Crystal  Symmetry  Case  Functional  Remark  Result  experiment
rhombohedral ordered AlP0.5As0.5  #160  -  PET-MAD-S 1.6 (machine-learned potential)  -  incompressibility 73 GPa  -
cubic TiWCo4  #216  -  DFT (PBE)  -  formation enthalpy -0.11 eV atom⁻¹  -
trigonal TaMoS2Te2  #156  at 3 GPa  DFT-LDA  -  DOS within ~0.2 eV of EF 0.679 states/eV per atom  -
Zr2CoNiIn  Cmmm  -  DFT (PBEsol)  -  formation enthalpy -0.49 eV atom⁻¹  -
trigonal Sn3GeSi2  #156  +1% biaxial strain in the (10-10) plane  DFT (PBE)  -  cell length c 10.69 Å; calculated density 4.642 g/cm³; average nearest-neighbour interatomic distance 2.581 Å; d_min(Sn–first shell) 2.644 Å; d_max from Sn to its first coordination shell 2.892 Å; strain perpendicular to the (10-10) plane -0.555 %  -
Zn3InScO6  R3m  -  MACE-MPA-0 (machine-learned potential)  -  Voigt–Reuss–Hill shear modulus 46.24 GPa; Young's modulus E in the Hill approximation 124.0 GPa; c11 203.8 GPa; c12 121.4 GPa; c13 77.46 GPa; c33 208.0 GPa  -
trigonal In2AlP2As  #156  -  PBE+D3  -  atomic volume 25.1 A^3/atom  -
bcc Fe  #229  -  r2SCAN meta-GGA  -  c12 157.6 GPa; c44 99.46 GPa; maximum local spin moment 2.715 Bohr magnetons; VRH Poisson's ratio 0.337; longitudinal acoustic velocity (polycrystalline average) 5.849 km/s; vt (polycrystal) 2.898 km/s  C12 = 135 GPa (α, single crystal, 298 K), C44 = 116 GPa (α, 298 K), ordered moment = 2.175 μB (α, for Fe, 300 K, spin moment), Poisson's ratio = 0.28 (α, 293 K), longitudinal speed of sound = 5.95 km/s (polycrystal, 295 K), transverse speed of sound = 3200 m/s
CoNi4B2Si  I4/mcm  -  DFT (PBE)  -  formation enthalpy -0.34 eV atom⁻¹  -
ScAl3O6  Cm  +1.2% biaxial strain in the (100) plane  DFT (PBEsol)  -  directional harmonic mean hole mass ⟨1/mh*⟩⁻¹ 4.079 m_0; energy relative to the unstrained structure 2.572 meV per atom; mean in-plane stress σ∥ (positive = tensile) 3.456 GPa  -
GaAl3N4  Pmm2  -  r2SCAN meta-GGA  -  lattice parameter along the a axis 3.301 Å; cell parameter along the b axis 4.260 Å; cell length c 5.719 Å; calculated density 4.268 g/cm³; average nearest-neighbour interatomic distance 1.895 Å  -
L12 Pt3Sn  Pm-3m  -  MACE-MPA-0 (machine-learned potential)  without LO-TO splitting  highest optical phonon frequency at Γ 160 cm-1  -
rhombohedral NaSbTe2  #166  +3.6% uniaxial strain along [0001], other dimensions held  HSE06@PBE  -  calculated minimum vertical band gap 1.550 eV  unstrained NaSbTe2 (alloy, Fm-3m): band gap = 0.47 eV
monoclinic Ta4WZr2C7  #8  -  PET-MAD-S 1.6 (machine-learned potential)  without LO-TO splitting  highest optical phonon frequency at Γ 639 cm-1  -
chalcopyrite CuInS2  I-42d  +2% biaxial strain in the (001) plane  DFT (PBE)  -  atomic volume 22.2 A^3/atom  unstrained CuInS2 (I-42d): volume = 21.22 Å³/atom (diffraction)
Hf3S5Te  -  sheet, +6% biaxial strain in its plane  PET-OMat-S+D3(BJ) (machine-learned potential)  -  lowest ω_opt(Γ) (< 0 if imaginary) 50.81 cm-1  -
cubic ordered Hf0.25Zr0.75O2  #221  -  DFT (PBEsol)  -  calculated density 7.471 g/cm³; average nearest-neighbour interatomic distance 2.186 Å; lattice parameter along the a axis 5.052 Å; average Hf-site bond length (8 nearest neighbors) 2.185 Å  -
Au2CuSn3  R-3c  -  SevenNet-0 (machine-learned potential)  -  formation enthalpy -0.13 eV atom⁻¹  -
trigonal TiO2  #154  -  DFT (PBEsol)  without LO-TO splitting  highest optical phonon frequency at Γ 975 cm-1  TiO2 (rutile, P42/mnm): highest zone-centre phonon = 826 cm⁻¹ (Raman)
tetragonal ordered Ca0.5Sr0.5HfO3  #123  at 2.5 GPa  DFT (PBE)  -  calculated electronic band gap 3.79 eV  -
monoclinic Bi4O3Te3  #5  -  PBE+D3(BJ)  -  DOS within ~0.2 eV of EF 0.058 states/eV per atom  -
ideal beta-cristobalite GeO2  #227  -  DFT-LDA  -  lowest ω_opt(Γ) (< 0 if imaginary) -147.0 cm-1; ⟨ε∞⟩ 2.356  GeO2 (P42/mnm): electronic permittivity = 4.1 (in the basal plane)
orthorhombic PdPtGe2  #26  -  MACE-MPA-0 (machine-learned potential)  -  Voigt–Reuss–Hill shear modulus 42.24 GPa; Young's modulus E in the Hill approximation 114.2 GPa; energy per atom referenced to the P4mm structure -95.60 meV per atom  -
wurtzite SiC  -  +1.2% uniaxial strain along [1-100]  HSE06@PBE  -  calculated electronic band gap 3.19 eV  unstrained SiC (2H, P63mc): band gap = 3.3 eV (indirect)
orthorhombic ordered Hf0.5Zr0.5O2  #50  +2% biaxial strain in the (100) plane, other dimensions held  DFT (PBE)  -  average nearest-neighbour interatomic distance 2.076 Å; d_min(Zr–first shell) 2.081 Å; d_max from Zr to its first coordination shell 2.081 Å  -
rhombohedral ordered In0.25Al0.75Sb  #160  -  DFT (PBE)  -  atomic volume 31.7 A^3/atom  -
NbS2  -  nanosheet  PET-MAD-S 1.6 (machine-learned potential)  without LO-TO splitting  highest optical phonon frequency at Γ 361 cm-1  -
triclinic Na4TeO5  #2  -  DFT (PBEsol)  -  d_max from O to its first coordination shell 2.090 Å  -
trigonal KPrH2  #164  -  DFT (PBEsol)  without LO-TO splitting  highest optical phonon frequency at Γ 748 cm-1  -
cubic MnGe  #198  -  SevenNet-l3i5 (machine-learned potential)  -  formation enthalpy -0.16 eV atom⁻¹  -
rhombohedral NiPtF6  #148  +1.5% biaxial strain in the (0001) plane, other dimensions held  DFT-LDA  -  directional harmonic mean hole mass ⟨1/mh*⟩⁻¹ 4.496 m_0; maximum local spin moment 1.538 Bohr magnetons; energy relative to the unstrained structure 1.215 meV per atom; mean in-plane stress σ∥ (positive = tensile) 1.583 GPa  -
monoclinic CoNi3GeSi3  #6  -  DFT (PBE)  -  DOS within ~0.2 eV of EF 0.299 states/eV per atom  -